Formula	Symmetry	Case	Theory	Computed band-gap energy [eV]	experiment
Sr3Cu4Al2	C2/m	(110) surface plane, 12.0 Å film	DFT (r2SCAN)	0.0	-
CsKPt2O4	Amm2	(010) surface plane, 10.2 Å film	hybrid DFT (HSE06)	0.0	-
Ag2Sn	-	(100) film, about 7 Å thick	HISS	0.0	-
Ni5In2Sn	Cmmm	-	hybrid DFT (HSE06)	0.0	-
RhAu4	-	film with its surfaces parallel to the (101) planes, about 10 Å thick ({531} on the underlying cubic axes), with Pt for the outermost Au	HISS+SOC	0.0	-
TiTaW	P3m1	(11-20) surface, 11.3 Å film	HSE12s	0.0	-
TiNi2Al5	I4/mmm	(100) surface plane, 9.8 Å film	HSE12s	0.0	-
orthorhombic magnesium tin nitride	-	(100) surface plane, 14.8 Å film	HISS	1.8	bulk MgSnN2 (alloy, Fm-3m): band gap 2.3 eV
IrRh3	I4/mmm	(100) surface plane, 5.7 Å film	DFT (LDA)	0.0	-
InSe2	C2/m	ultrathin sheet, 1 layer	HSE06+D3	1.4	-
Pt3Zn2	R-3m	-	hybrid DFT (HSE06)	0.0	-
MoNbSe4	Pmma	-	rVV10	0.0	-
Ta5Bi	P2/m	-	hybrid DFT (HSE06)	0.0	-
MoCu	P4/mmm	(110) surface, 9.0 Å film	hybrid DFT (HSE06)	0.0	-
Li2EuGeS4	I-42m	(100) surface plane, 16.2 Å film	HISS	2.4	bulk Li2EuGeS4 (tetragonal, I-42m): band gap 2.54 eV
AuCu2Zn	Pmm2	-	HSE12s	0.0	-